{"compound": "ordered InP0.25As0.75", "space_group": "Pmn2_1", "system": "As_P^{×} defect, 32 atoms per supercell", "method": "PBE0", "theoretical widest gap near the Fermi level [eV]": 1.233, "theoretical gap between filled and empty levels [eV]": 1.233}
{"compound": "sodium nickel lead oxide (Na2NiPbO4)", "space_group": "P2/m", "system": "H_i^{×} defect, 32 atoms per supercell", "method": "DFT (r2SCAN)", "theoretical widest gap near the Fermi level [eV]": 0.361, "theoretical gap between filled and empty levels [eV]": 0.000}
{"compound": "HgCd7Se7Te", "space_group": "Cm", "method": "hybrid DFT (HSE06)", "theoretical widest gap near the Fermi level [eV]": 1.013, "theoretical gap between filled and empty levels [eV]": 1.013}
{"compound": "bismuth chromium fluoride (BiCrF6)", "space_group": "R-3", "system": "V_Cr^{×} defect, 32 atoms per supercell", "method": "hybrid DFT (HSE06)", "theoretical widest gap near the Fermi level [eV]": 3.843, "theoretical gap between filled and empty levels [eV]": 0.684, "net spin moment of the cell [μB]": 6, "largest spin moment on one atom [μB]": 2.740}
{"compound": "ZrBr2I2", "space_group": "P-1", "system": "V_Zr^{×} defect, 30 atoms per supercell", "method": "HSE06+D3(BJ)", "theoretical widest gap near the Fermi level [eV]": 1.677, "theoretical gap between filled and empty levels [eV]": 1.677}
{"compound": "MgZn3S4", "space_group": "I-42m", "method": "mBJ", "theoretical widest gap near the Fermi level [eV]": 4.008, "theoretical gap between filled and empty levels [eV]": 4.008, "measured": "Zn0.75Mg0.25S (alloy, P63mc): band gap = 3.95 eV (film, 300 K, optical transmission)"}
{"compound": "Sn2Ge3Si7", "space_group": "Pm", "system": "Ga_Ge defect (site 2 of 3), 1 in every 6 substituted", "method": "hybrid DFT (HSE06)", "theoretical widest gap near the Fermi level [eV]": 0.604, "theoretical gap between filled and empty levels [eV]": 0.000}
{"compound": "GaAlPAs", "space_group": "P3m1", "system": "neutral As-on-Al antisite, 36-atom cell", "method": "hybrid DFT (HSE06)", "theoretical widest gap near the Fermi level [eV]": 0.977, "theoretical gap between filled and empty levels [eV]": 0.977}
{"compound": "tantalum tungsten molybdenum oxide (Ta2WMoO11)", "space_group": "R3m", "system": "Zr_Ta defect (site 2 of 2), 1 in every 4 substituted", "method": "LAK", "theoretical widest gap near the Fermi level [eV]": 3.138, "theoretical gap between filled and empty levels [eV]": 0.000}
{"compound": "GaAl5PAs5", "space_group": "Pmm2", "method": "r²SCAN0", "theoretical widest gap near the Fermi level [eV]": 2.859, "theoretical gap between filled and empty levels [eV]": 2.859}
{"compound": "delafossite copper aluminum oxide", "space_group": "R-3m", "system": "In_Al defect, 1 in every 13 substituted", "method": "DFT (PBEsol)", "theoretical widest gap near the Fermi level [eV]": 1.791, "theoretical gap between filled and empty levels [eV]": 1.791}
{"compound": "ordered Sn0.25Ge0.75O2", "space_group": "C2", "system": "Al_Ge defect (site 2 of 2), 1 in every 6 substituted", "method": "MVS", "theoretical widest gap near the Fermi level [eV]": 3.928, "theoretical gap between filled and empty levels [eV]": 0.264}
{"compound": "K3TaNb2O9", "space_group": "Pm", "system": "neutral O vacancy (site 7 of 9), 30-atom cell", "method": "r²SCAN+rVV10", "remark": "doubtful: the moment doesn't fit the electron count, so bands are partly filled on this k-mesh", "theoretical widest gap near the Fermi level [eV]": 1.955, "theoretical gap between filled and empty levels [eV]": 0.000}
{"compound": "In6Ga2TeSe7", "system": "sheet", "method": "MS1", "theoretical widest gap near the Fermi level [eV]": 1.808, "theoretical gap between filled and empty levels [eV]": 1.808}
{"compound": "titanium dioxide-II", "system": "H_O defect, 1 in every 32 substituted", "method": "DD-RSH-CAM", "theoretical widest gap near the Fermi level [eV]": 3.302, "theoretical gap between filled and empty levels [eV]": 1.409, "net spin moment of the cell [μB]": 1, "largest spin moment on one atom [μB]": 0.648, "measured": "TiO2 (Pbcn): band gap = 3.18 eV (powder, nanostructure, valence-loss EELS and UV-VIS diffuse reflectance)"}
{"compound": "Cd2RuC6N6", "space_group": "P-31m", "system": "As_N defect, 5.56% As doping", "method": "evGW0@r²SCAN", "theoretical widest gap near the Fermi level [eV]": 3.954, "theoretical gap between filled and empty levels [eV]": 3.954}
{"compound": "magnesium metasilicate ilmenite", "method": "DD-r²SCANH", "theoretical widest gap near the Fermi level [eV]": 10.24, "theoretical gap between filled and empty levels [eV]": 10.24, "measured": "MgSiO3 (enstatite, Pbca): band gap = 8.8 eV (300 K, normal-incidence specular reflectance)"}
{"compound": "Sr3SSe2", "space_group": "Immm", "method": "hybrid DFT (HSE06)", "theoretical widest gap near the Fermi level [eV]": 3.214, "theoretical gap between filled and empty levels [eV]": 3.214}
{"compound": "Ag2ZnSiO4", "space_group": "Pc", "method": "hybrid DFT (HSE06)", "theoretical widest gap near the Fermi level [eV]": 2.238, "theoretical gap between filled and empty levels [eV]": 2.238}
{"compound": "NaGeP", "space_group": "P6_3mc", "system": "H_i^{×} defect, 24 atoms per supercell", "method": "hybrid DFT (HSE06)", "theoretical widest gap near the Fermi level [eV]": 1.179, "theoretical gap between filled and empty levels [eV]": 0.000}
{"compound": "Al4P2AsSb", "space_group": "P3m1", "system": "As_Sb^{×} defect, 72 atoms per supercell", "method": "M11", "theoretical widest gap near the Fermi level [eV]": 5.580, "theoretical gap between filled and empty levels [eV]": 5.580}
{"compound": "hafnium titanium vanadium oxide (HfTi2VO8)", "space_group": "Cm", "method": "hybrid DFT (HSE06)", "theoretical widest gap near the Fermi level [eV]": 2.813, "theoretical gap between filled and empty levels [eV]": 2.813, "largest spin moment on one atom [μB]": 0.803}
{"compound": "ZnGa2GeO6", "space_group": "P-3m1", "system": "Se substituting for O (next to 3 Ga), 1 in 24", "method": "hybrid DFT (HSE06)", "theoretical widest gap near the Fermi level [eV]": 1.102, "theoretical gap between filled and empty levels [eV]": 1.102}
{"compound": "Rb4KI5", "space_group": "Immm", "system": "neutral H interstitial, 30-atom cell", "method": "r²SCAN+D4", "theoretical widest gap near the Fermi level [eV]": 2.459, "theoretical gap between filled and empty levels [eV]": 2.459}